DFT (PBEsol) predicts that tetragonal Ag₅Au₃ (space group P4/mmm, No. 123) has a density of states N(E) averaged over approximately EF ± 0.2 eV of 0.248 states/eV per atom.
r2SCAN+rVV10 gives trigonal MnN₂S₂ (space group P-3m1, No. 164) a mass per unit volume of 2.609 g cm⁻³, an average nearest-neighbour interatomic distance of 1.845 Å, a lattice constant a of 3.357 Å, a lattice parameter c of 9.593 Å and a mean distance between the sulfur site and the 3 closest atoms of 2.337 Å.
rVV10 predicts that Fe6Co (space group R-3m) has a magnetization M of 2.25 Bohr magnetons per atom.
hybrid DFT (HSE06) gives orthorhombic La₂CuN₃ (space group Immm, No. 71) (-1.2% biaxial strain in the (100) plane) a calculated energy band gap of 0.00 eV.
PET-OMat-S (machine-learned potential) gives tetragonal TaCo₅Al₄ (space group P4/mmm, No. 123) (remark: without LO-TO splitting) a maximum zone-center phonon frequency (no LO-TO splitting) of 394 cm⁻¹.
hybrid DFT (HSE06) predicts that tetragonal ScAl₂Ga₂N₅ (space group I-4m2, No. 119) (+1% biaxial strain in the (001) plane, other dimensions held) has a calculated Eg^dir of 3.707 eV, an E_strained − E_unstrained of 2.902 meV atom⁻¹ and a mean in-plane stress σ∥ (positive = tensile) of 4.062 GPa.
DFT (r2SCAN) predicts that tetragonal Au₂CuIn (space group P4/mmm, No. 123) has a refractive index at 589 nm of 1.656 and an extinction coefficient κ (λ = 193 nm) of 1.611.
hybrid DFT (HSE06) predicts that CaSnTeO6 (space group P312) (+2% uniaxial strain along [1-100]) has an electron effective mass of 0.41 m₀.
DFT (r2SCAN) gives TlGeTe3 (space group P21/m) (at 2 GPa) a calculated energy band gap of 0.00 eV.
DFT (PBEsol) gives rhombohedral SrCrF₆ (space group R-3m, No. 166) a magnetization M of 0.25 Bohr magnetons per atom.
DFT (r2SCAN) gives monoclinic Cs₃Fe₂NiF₉ (space group C2, No. 5) a magnetization M of 0.13 Bohr magnetons per atom.
hybrid DFT (HSE06) predicts that orthorhombic BeZnSeTe (space group P222₁, No. 17) has a calculated energy band gap of 2.43 eV.
SCAN predicts that ScNiGa (space group P-62m) (on the lattice of ScPdGa) has a density of states N(E) averaged over approximately EF ± 0.2 eV of 0.754 states/eV per atom.
HISS predicts that CoPtNi2Si4 (space group Amm2) (Amm2 order with 50% unlike pairs) (remark: doubtful: it includes the strain energy of another functional's geometry) has an E − E(I4mm order, 100% unlike pairs) of -26.00 meV atom⁻¹.
SOGGA predicts that trigonal Ga₆Al₂Se₅S₃ (space group P3m1, No. 156) (at 4 GPa) has a calculated Eg^dir of 1.421 eV.
DFT (PBEsol) gives monoclinic BaWAs₃ (space group C2/m, No. 12) an average volume per atom of 27.9 A^3/atom.
PET-OMat-S (machine-learned potential) gives orthorhombic MgCdZn₂O₄ (space group Cmmm, No. 65) (remark: without LO-TO splitting) a maximum zone-center phonon frequency (no LO-TO splitting) of 521 cm⁻¹.
DFT (PBEsol) predicts that tetragonal RbLiHgTe₂ (space group I-4m2, No. 119) (on the lattice of CsLiHgTe2) has a polycrystalline shear modulus in the Voigt-Reuss-Hill approximation of 8.37 GPa, a polycrystalline Young's modulus (Hill) of 21.42 GPa, a C11 of 41.92 GPa, a C12 of 3.55 GPa and a C13 of 8.02 GPa.
rev-vdW-DF2 gives orthorhombic HgSnS (space group Cmcm, No. 63) a calculated energy band gap of 0.00 eV.
PBEsol+D3(BJ) gives monoclinic C₂H₆Se₆ (space group P2₁/c, No. 14) a calculated energy band gap of 0.45 eV.
DFT (r2SCAN) predicts that U3Si (space group I4/mcm) has an average volume per atom of 18.9 A^3/atom. In experiments on it, the volume is 19.77 Å³/atom (diffraction).
DFT (r2SCAN) predicts that tetragonal In₂GaSbAs₄ (space group I-42m, No. 121) has an average volume per atom of 28.3 A^3/atom.
DFT (r2SCAN) gives tetragonal Ta₃Pt₂ (space group I4/mmm, No. 139) a formation energy from the elements of -0.53 eV atom⁻¹.
DFT (r2SCAN) predicts that triclinic CuAgZnBr₄ (space group P1, No. 1) (P1 order with 67% unlike pairs) has a formation energy from the elements of -0.75 eV atom⁻¹.